Simulation summary

At the r2SCAN level, NaRh2O4 [Pnma] shows a solar absorptance of an opaque sample of 72 %, a visible light transmittance of a 10 nm film of 64 %, a width of the hyperbolic frequency range of 0.00 eV and a mean imaginary part of the interband dielectric function from 800 to 2500 nm of 7.7.
According to r²SCAN+rVV10, TiSn2Se6 [C2/m] has a B/G of 1.75, a longitudinal wave velocity of 3.22 km s⁻¹, a shear wave velocity of 1.84 km s⁻¹, an average sound velocity of 2.04 km s⁻¹, a Θ_D of 207 K and a minimum lattice thermal conductivity of 0.44 W m⁻¹ K⁻¹.
At the r2SCAN level, Ca8InGa2 [Immm] shows a plasma energy ħω_p of 1.75 eV, an rms band velocity at the Fermi level of 3.51 ×10⁵ m/s, an electrical resistivity times electron MFP of 60.2 ×10⁻¹⁶ Ω m², a minimum plasma frequency of 1.48 eV, a ħω_p (max) of 2.04 eV and a resistivity scaling figure of merit ρλ for the best axis of 40.4 ×10⁻¹⁶ Ω m².
According to r²SCAN+rVV10, Rb3Dy2ErS6 [C2/m] has a shortest Er–S bond length of 2.73 Å, a shortest Dy–S bond length of 2.76 Å and a shortest Rb–S bond length of 3.29 Å.
According to r²SCAN+rVV10, CsCuZrTe2S [Cmcm] has an absolute value of the nuclear quadrupole coupling constant of copper of 16.8 MHz, a highest NQR transition frequency for Cu of 9.27 MHz, a principal EFG component V_zz at the Zr site of -2.58 ×10²¹ V/m², an EFG asymmetry parameter η at the Zr site of 0.15, an absolute value of the nuclear quadrupole coupling constant of zirconium of 11.0 MHz and a highest NQR transition frequency for Zr of 3.28 MHz.
At the r2SCAN level, LaMnCuGe2 [I-4m2] shows a N(E_F) of 0.39 per eV per atom.
According to r²SCAN+U+rVV10, TlHgVCl4 [P2_1/m] has a principal EFG component V_zz at the Tl site of -10.4 ×10²¹ V/m², an EFG asymmetry parameter η at the Tl site of 0.69, a principal EFG component V_zz at the V site of -1.20 ×10²¹ V/m², an EFG asymmetry parameter η at the V site of 0.20, an absolute value of the nuclear quadrupole coupling constant of vanadium of 1.51 MHz and a highest NQR transition frequency for V of 0.323 MHz.
According to r²SCAN+rVV10, EuMnBi2 [I4/mmm] has an unscreened Drude plasma frequency ħω_p of 2.60 eV, a minimum Drude plasma frequency over polarization directions of 0.27 eV, a solar absorptance of an opaque sample of 50 %, a visible light transmittance of a 10 nm film of 36 % and a mean imaginary part of the interband dielectric function from 800 to 2500 nm of 25.
At the r2SCAN level, BaSi6 [Cmcm] shows a minimum Si–Si interatomic distance of 2.39 Å and a shortest Ba–Si bond length of 3.21 Å.
At the r2SCAN level, ScMgRh4Al2 [P4/mmm] shows an interband contribution to ε_2 at 0.5 eV of 32, an interband contribution to ε_2 at 0.75 eV of 32, an interband contribution to ε_2 at 1 eV of 33, an interband contribution to ε_2 at 1.25 eV of 27, an interband contribution to ε_2 at 1.5 eV of 22 and an interband contribution to ε_2 at 2 eV of 20.
At the r2SCAN level, SrZrSi2O7 [P2_1/c] shows an electron effective mass for density of states calculations of 7.1 m0, a N_C (300 K) of 4.7e+20 cm⁻³, a CB1–CB2 separation of 0.00 eV, a hole effective mass m_h* of 6.0 m0, a density of states effective mass of holes of 6.7 m0 and a valence-band effective DOS at 300 K of 4.3e+20 cm⁻³.
According to r2SCAN, RhPd2Cu9 [P4/mmm] has a color coordinate L* of 82, a color coordinate a* of 1, a CIELAB b* (+ yellow, − blue) of 4 and a CIELAB chroma of 4.
At the r2SCAN level, Sc4PdGa3 [Pmm2] shows a C44 of 62.6 GPa, a C55 of 30.0 GPa and a C66 of 88.6 GPa.
At the r2SCAN level, BaSr5In6 [Cmmm] shows a Fermi-level DOS projected onto Ba 5d orbitals (per eV per Ba atom) of 0.49, a Fermi-level DOS projected onto Sr 4d orbitals (per eV per Sr atom) of 0.35, a Fermi-level DOS projected onto In 5s orbitals (per eV per In atom) of 0.046 and a Fermi-level DOS projected onto In 5p orbitals (per eV per In atom) of 0.54.
According to HSE06, AgBiCoF6 [P-31c] has a largest sphere-integrated Co moment magnitude of 2.66 μ_B.
In experiments on NaBiS2 (alloy, Fm-3m), the band gap is 1.4 eV (nanostructure, optical absorption). At the HSE06 level, NaBiS2 [R-3m] shows a computed minimum direct energy gap of 2.25 eV, a computed E_g^SOC of 1.49 eV and a computed direct gap E_g,dir with spin-orbit coupling included of 1.61 eV.